{"formula": "In₄PAs₃", "sg": "Fmm2", "xc": "PET-MAD-S 1.6 (machine-learned potential)", "volume [Å³ per atom]": 28}
{"formula": "vacancy-ordered double perovskite Cs2SnCl6", "sg": "Fm-3m", "case": "at 1 GPa", "lab value": "Cs2SnCl6 (Fm-3m) at ambient pressure: volume 30.78 Å³/atom (diffraction)", "xc": "PET-OMAD-S (machine-learned potential)", "volume [Å³ per atom]": 29}
{"formula": "lithium oxide (Li₂O)", "sg": "Fm3̄m", "lab value": "volume 8.22 Å³/atom (diffraction)", "xc": "PET-OMAD-S (machine-learned potential)", "volume [Å³ per atom]": 8}
{"formula": "Cu2Te", "sg": "C2/c", "xc": "RPBE", "volume [Å³ per atom]": 26}
{"formula": "Ti3SiO8", "sg": "C2/m", "xc": "DFT-PBEsol", "volume [Å³ per atom]": 10}
{"formula": "platinum silicide (PtSi)", "sg": "P2₁3", "lab value": "PtSi (Pnma): volume 14.79 Å³/atom (diffraction)", "xc": "PET-MAD-S 1.6 (machine-learned potential)", "volume [Å³ per atom]": 15}
{"formula": "Pr-Ga-Al compound PrGa₂Al₂", "sg": "I4/mmm", "xc": "SevenNet-0 (machine-learned potential)", "volume [Å³ per atom]": 20}
{"formula": "Ge₂BiSb₃S₈", "sg": "C222", "xc": "PET-MAD-S 1.6 (machine-learned potential)", "volume [Å³ per atom]": 24}
{"formula": "lithium scandium niobium nitride Li₄ScNbN₄", "sg": "P2/m", "case": "uniaxial [100] strain of -1%", "xc": "PET-MAD-S 1.6 (machine-learned potential)", "volume [Å³ per atom]": 9}
{"formula": "BST50 (BaSrTi₂O₆)", "sg": "R3m", "xc": "MACE-MPA-0 (machine-learned potential)", "volume [Å³ per atom]": 13}
{"formula": "lanthanum tantalate (LaTaO₄)", "sg": "Cmmm", "lab value": "LaTaO4 (Cmc21): volume 13.70 Å³/atom (diffraction)", "xc": "LAK", "volume [Å³ per atom]": 15}
{"formula": "Mg₂YCP", "sg": "P4mm", "xc": "SCAN", "volume [Å³ per atom]": 18}
{"formula": "barium strontium hafnium oxide BaSrHf₂O₆", "sg": "P4/mmm", "xc": "DFT-PBEsol", "volume [Å³ per atom]": 14}
{"formula": "Ca3GeS", "sg": "Imma", "case": "-3% uniaxial strain along [010]", "xc": "PET-OMat-S+D3(BJ) (machine-learned potential)", "volume [Å³ per atom]": 27}
{"formula": "hafnium tantalum carbide HfTaC₂", "sg": "P4/mmm", "xc": "DFT-PBE", "volume [Å³ per atom]": 12}
{"formula": "Cs2Au2Br3Cl3", "sg": "Fmm2", "case": "-2.4% biaxial strain in the (100) plane", "xc": "DFT-PBE", "volume [Å³ per atom]": 34}
{"formula": "ScAlO3", "sg": "Cm", "case": "-1% biaxial strain in the (100) plane", "lab value": "unstrained ScAlO3 (Pnma): volume 9.30 Å³/atom (283 K, diffraction)", "xc": "rigid-ion Morse (force field)", "volume [Å³ per atom]": 11}
{"formula": "GeCO₄", "sg": "Cc", "xc": "DFT-PBE", "volume [Å³ per atom]": 13}
{"formula": "Co2PBr", "sg": "P-6m2", "xc": "DFT-PBE", "volume [Å³ per atom]": 14}
{"formula": "CoFe", "sg": "Pm-3m", "case": "+1% uniaxial strain along [111]", "lab value": "unstrained CoFe (Pm-3m): volume 11.66 Å³/atom (diffraction)", "xc": "DFT-PBEsol", "volume [Å³ per atom]": 11}
{"formula": "GeSi₃", "sg": "P4̄m2", "xc": "DFT-r2SCAN", "volume [Å³ per atom]": 21}
{"formula": "NbMo2Se4", "sg": "C2/m", "case": "+2% uniaxial strain along [001]", "xc": "DFT-PBE", "volume [Å³ per atom]": 20}
{"formula": "cadmium manganese selenide CdMnSe₂", "sg": "Cm", "xc": "PET-OMat-S (machine-learned potential)", "volume [Å³ per atom]": 28}
{"formula": "bcc tungsten", "lab value": "volume 15.85 Å³/atom (diffraction)", "xc": "GFN1-xTB (tight binding)", "volume [Å³ per atom]": 17}
{"formula": "Ag-Zn compound AgZn₃", "sg": "P6̄m2", "case": "(0001) in-plane biaxial strain of +3.6%", "xc": "optB88-vdW", "volume [Å³ per atom]": 17}
{"formula": "L12 NbRu₃", "sg": "Pm3̄m", "case": "P = 2.5 GPa", "xc": "MACE-MPA-0 (machine-learned potential)", "volume [Å³ per atom]": 15}
{"formula": "TiCuAs", "sg": "P63/mmc", "xc": "DFT-PBE", "volume [Å³ per atom]": 15}
{"formula": "SiGe", "sg": "R3̄m", "xc": "DFT-PBE", "volume [Å³ per atom]": 22}
{"formula": "sodium yttrium fluoride (NaYF₄)", "sg": "R3̄m", "xc": "PET-MAD-S 1.6+D3(BJ) (machine-learned potential)", "volume [Å³ per atom]": 14}
{"formula": "SnSi₃C₂Ge₂", "sg": "Pmm2", "case": "uniaxial [010] strain of +1.5%", "xc": "DFT-PBEsol", "volume [Å³ per atom]": 16}
{"formula": "Co-Rh compound CoRh", "sg": "P4/mmm", "case": "P = 6 GPa", "xc": "RPBE", "volume [Å³ per atom]": 13}
{"formula": "scandium titanium oxide Sc₂TiO₅", "sg": "Cmc2₁", "xc": "DFT-PBEsol", "volume [Å³ per atom]": 12}